Task: estimate the PW91 result for a (110)-oriented surface of cubic aluminum monophosphide (5.8 Å film).
Answer: ionization potential 5.45 eV

Task: estimate the PET-MAD-S 1.6 (machine-learned potential) result for a neutral Ti vacancy in Ti2AlC MAX phase (space group P63/mmc) (32-atom cell, from the pure elements).
Answer: formation energy E_f 5.10 eV

Task: estimate the r2SCAN result for a (100) thin film of ordered Hf0.5Ti0.5O2 (about 8 Å thick, with S for the outermost O).
Answer: electron affinity χ 4.36 eV

Q: What does HSE06@PBE give for a (11-20)-oriented surface of ordered Hg0.5Zn0.5S (space group P3m1) (7.9 Å film)?
A: The calculated band gap Eg is 2.51 eV.

Task: estimate the PBE result for RuAl2 (space group I4/mmm).
Answer: unit-cell parameter a 3.154 Å and lattice parameter c 8.475 Å

When LiRuSn4 (I4/mcm) is measured, a = 6.626, c = 11.17 Å (diffraction).
Task: estimate the PBE result for LiRuSn4 (space group I4/mcm).
Answer: unit-cell parameter a 6.719 Å and lattice parameter c 11.30 Å

When RuSi (P213) is measured, the band gap is 0.26 eV (electrical transport).
Task: estimate the revTPSS result for B20 ruthenium monosilicide.
Answer: calculated widest gap in the density of states around EF 0.266 eV and calculated HOMO-LUMO gap 0.266 eV

Q: What does PBE+D3 give for a 2D slab of BiSb3SeTe5 (space group Cm) (2 layers)?
A: The ionization potential is 4.75 eV.